PBE gives CaHf2Ge2H (space group P-4m2) an enthalpy of formation of -0.38 eV/atom.
r2SCAN+rVV10 predicts that orthorhombic potassium magnesium chloride has a density of 2.41 g/cm^3, a formation energy with respect to competing phases of -24 meV/atom and a cohesive energy (E_coh) of 3.63 eV/atom. Experiment gives it a density of 2.34 g/cm³ (orthorhombic perovskite, single crystal, direct density measurement).
HSE06 gives chalcopyrite CuAlS2 (space group I-42d) a theoretical Eg of 3.15 eV. Experiment gives it a band gap of 3.49 eV (300 K, optical).
PBEsol gives −1.5%-strained Si(111) with a mixed 2:1 H/I termination a grafting energy E_graft of -0.270 eV per site.
r2SCAN predicts that Ba3La4O9 (space group P-3m1, trigonal) has a magnetic moment per atom of 0.00 μB/atom.
PBEsol gives ⅔ F + ⅓ H on diamond (111) at −1.5% strain (remark: counted from the hydrogen-terminated face) an induced surface stress of -1.24 N/m.
LDA (rigid bands) gives Br|Ge1Si1|H at −1.5% strain with 24×10¹² electrons per cm² an energy-gap Stark shift of 70 meV, a gate bias voltage of 1.35 V and a capacitance-equivalent thickness t_CET of 1.38 nm.
r2SCAN+rVV10 predicts that a (100)-oriented surface of LiPt2Al (space group Fm-3m, cubic) has a surface energy σ of 1.95 J/m^2.